Task: estimate the r2SCAN+rVV10 result for Tl3MoO4(HTeO3)·2H2O (P1).
Answer: volume 14.8 Å³/atom

Q: What does r2SCAN+rVV10 give for Ba2ThSnO6 (C2/m)?
A: The volume is 16.1 Å³/atom.

In the lab, ZnSnAs2 (I-42d) shows a volume of 25.04 Å³/atom (diffraction).
Q: What does r2SCAN give for chalcopyrite ZnSnAs2 (I-42d)?
A: The volume is 25.3 Å³/atom.

Task: estimate the r2SCAN+rVV10 result for I-Cu2WS4 (I-42m).
Answer: volume 21.0 Å³/atom

Q: What does r2SCAN+rVV10 give for Li2Si4O9 (P2)?
A: The volume is 14.0 Å³/atom.

Q: What does r2SCAN give for NaNbWO6 (P1)?
A: The volume is 12.8 Å³/atom.

Q: What does r2SCAN+rVV10 give for MgPtTe (F-43m)?
A: The volume is 21.2 Å³/atom.

Task: estimate the r2SCAN+rVV10 result for Mg3WN4 (Fmm2).
Answer: volume 10.3 Å³/atom

Task: estimate the r2SCAN+rVV10 result for ZrCuSi2 (P4/nmm).
Answer: volume 15.4 Å³/atom

Task: estimate the rev-vdW-DF2 result for Hf2B2Bi (P-6m2).
Answer: volume 15.2 Å³/atom

In the lab, Ti5Te4 (I4/m) shows a volume of 21.65 Å³/atom (diffraction).
Q: What does r2SCAN give for Ti5Te4 (I4/m)?
A: The volume is 21.7 Å³/atom.

Measurements on NbPtSi (Pnma) find a volume of 15.00 Å³/atom (diffraction).
Q: What does r2SCAN give for NbPtSi (Pnma)?
A: The volume is 15.2 Å³/atom.

Measurements on Lu8Te (P-62m) find a volume of 28.74 Å³/atom (diffraction).
Task: estimate the r2SCAN+rVV10 result for Lu8Te (P-62m).
Answer: volume 27.9 Å³/atom

Q: What does r2SCAN+rVV10 give for LaAu5 (F-43m)?
A: The volume is 20.0 Å³/atom.

Task: estimate the r2SCAN result for TlY2GaS4 (R-3m).
Answer: volume 25.1 Å³/atom

Q: What does r2SCAN give for ordered Rb0.5Li0.5MgF3 (P4/mmm)?
A: The volume is 12.8 Å³/atom.

Q: What does PBEsol give for ScAlB4 (P6/mmm)?
A: The volume is 9.1 Å³/atom.

Q: What does r2SCAN+D4 give for HAsO2 (Pna21)?
A: The volume is 12.6 Å³/atom.

Task: estimate the r2SCAN+rVV10 result for K2NiTe (Amm2) (non-spin-polarized).
Answer: volume 29.7 Å³/atom

Task: estimate the r2SCAN result for beta-NaFeO2-type MgSiN2.
Answer: volume 10.6 Å³/atom

Q: What does r2SCAN give for RuRhAs2 (Pmn21)?
A: The volume is 15.4 Å³/atom.

Q: What does r2SCAN+rVV10 give for Hg9Se (R-3m)?
A: The volume is 25.4 Å³/atom.

Q: What does r2SCAN give for Ge3TeS2 (Pnma)?
A: The volume is 25.3 Å³/atom.

Q: What does r2SCAN give for ordered LiSn0.5Ge0.5O2 (Cm)?
A: The volume is 12.2 Å³/atom.